We ran r²SCAN+rVV10 on Y₃Pd₂Mg [P4/mmm] (remark: doubtful: it includes the strain energy of another functional's geometry) and found that its E_form is -0.64 eV/atom.
We ran rVV10 on Mo₄TiSTe₉ [Cm] and found that its electronic density of states near the Fermi level (within about 0.4 eV) is 0.417 states/eV per atom.
We ran HSE on ordered Ba₃Mg₀.₅Hg₀.₅ [I4/mmm] and found that its electronic density of states near the Fermi level (within about 0.2 eV) is 1.090 states/eV per atom, its G_VRH is 7.68 GPa, its Hill-averaged Young's modulus is 18.73 GPa, its elastic modulus C11 is 21.17 GPa, its elastic modulus C12 is 7.20 GPa and its elastic modulus C13 is 6.94 GPa.
When Ti₄AlC₂S [P-6m2] is calculated with PET-OMAD-S (machine-learned potential), the lowest Γ-point phonon frequency excluding acoustic modes (imaginary reported as negative) is 128.0 cm-1.
We ran BEEF-vdW on monoclinic Ag₂CO₃ (ε_[100] = +0.75%, uniaxial) and found that its average electron effective mass is 0.70 m_0.
We ran GGA-PBEsol on AlB2-type ZrB2 [P6/mmm] (+2% uniaxial strain along [0001]) and found that its electronic density of states near the Fermi level (within about 0.2 eV) is 0.103 states/eV per atom, its strain energy per atom is 4.879 meV/atom and its σ (uniaxial, tension positive) is 7.774 GPa.
When TiFeNiGa [F-43m] is calculated with mBEEF (remark: not the ground state), the electronic density of states near the Fermi level (within about 0.2 eV) is 0.380 states/eV per atom, the average Fermi velocity is 3.717 10⁵ m/s, the spin polarization near the Fermi level is 70.02 % and the maximum atom-resolved spin moment is 1.278 Bohr magnetons.
We ran TASK on TeO₂ [Fdd2] and found that its calculated minimum vertical band gap is 4.833 eV. Experiment gives TeO2 (alpha-TeO2 (paratellurite), P41212) a smallest direct gap of 3.79 eV (powder, diffuse reflectance spectroscopy).
We ran GGA-PBEsol on TaCo₂ [Fd-3m] (spin-restricted) and found that its electronic density of states near the Fermi level (within about 0.2 eV) is 1.546 states/eV per atom and its energy difference ΔE relative to the calculation started from ferromagnetic (FM) order is 3.59 meV per Co atom.
When C₁₀H₈Br₂Cl₂N₂Pd [P-1] (at 0.5 GPa) is calculated with vdW-DF-C09 (remark: doubtful), the average electron effective mass is 7.09 m_0.
When fluorite-type BiO₂ is calculated with r²SCAN, the E_form is -0.95 eV/atom.
We ran r²SCAN on Ti₂FePd₉ [P4/mmm] and found that its elastic modulus C13 is 155.6 GPa, its elastic modulus C33 is 261.3 GPa, its elastic modulus C44 is 112.3 GPa, its maximum atom-resolved spin moment is 3.669 Bohr magnetons, its VRH Poisson's ratio is 0.308 and its aggregate compressional wave velocity VP is 5.399 km s⁻¹.
We ran GGA-PBEsol on YbMnSb₂ [P4/nmm] (spin spiral, turn angle 90°) (remark: 4f moments left out) and found that its electronic density of states near the Fermi level (within about 0.4 eV) is 0.667 states/eV per atom, its maximum atom-resolved spin moment is 3.078 Bohr magnetons and its relative total energy (ferromagnetic start = 0) is -31.18 meV per Mn atom. In experiments on YbMnSb2 (orthorhombic Pnma), the ordered moment is 3.17 μB (single crystal, for Mn, single-crystal neutron diffraction).
When Si3C2Ge [Cm] (+1.5% biaxial strain in the (001) plane) is calculated with GGA-PBEsol, the cell volume per atom is 13.4 Å³/atom.
When ordered Zr₀.₅Ti₀.₅O₂ [I4₁md] (at 9 GPa) is calculated with GGA-PBEsol, the unit-cell edge length a is 6.578 Å, the unit-cell edge length c is 6.148 Å, the density ρ is 5.070 g/cc, the average nearest-neighbor distance is 1.944 Å, the shortest center-to-vertex distance in the Zr coordination polyhedron is 2.029 Å and the first-shell Zr bond distance (max.) is 2.080 Å. When Zr0.5Ti0.5O2 (orthorhombic, Pbcn) at ambient pressure is measured, the density is 5.15 g/cm³ (theoretical density from unit cell).
We ran MGGAC on Al₄CO₄ [Cmc2₁] (sheared by +2.25% between the [010] and [100] axes) and found that its average electron effective mass is 0.41 m_0.
When C₇H₃F₂N [P2₁/m] is calculated with PET-MAD-S 1.6+D3(BJ) (machine-learned potential), the G_VRH is 4.77 GPa, the Hill-averaged Young's modulus is 12.43 GPa and the VRH Poisson's ratio is 0.302.
We ran LDA on Mn₅Fe₄Pd [P4/mmm] and found that its net magnetic moment μ is 1.58 μ_B/atom.
When Au6InSn [Cmmm] is calculated with PET-OMat-S (machine-learned potential) (remark: without LO-TO splitting), the highest phonon wavenumber at q = 0 (without LO–TO splitting) is 151 cm-1.
We ran GGA-PBEsol on CoNi7Si2Ge2 [Pm] (at 15 GPa) and found that its cell volume per atom is 10.3 Å³/atom.
We ran SevenNet-0 (machine-learned potential) on Fe₂MoTe₆ [C2/m] (remark: doubtful: it includes the strain energy of another functional's geometry) and found that its E_form is -0.17 eV/atom.
We ran GGA-PBEsol on CrFe₃PtNi [Pm] (remark: doubtful) and found that its E_form is 0.02 eV/atom.
When ordered HfSi₀.₅Ge₀.₅ [Pmc2₁] is calculated with r²SCAN, the electronic density of states near the Fermi level (within about 0.2 eV) is 0.185 states/eV per atom.
When Y₈AlSb₃Te₄ [R-3m] is calculated with r²SCAN, the E_form is -1.39 eV/atom.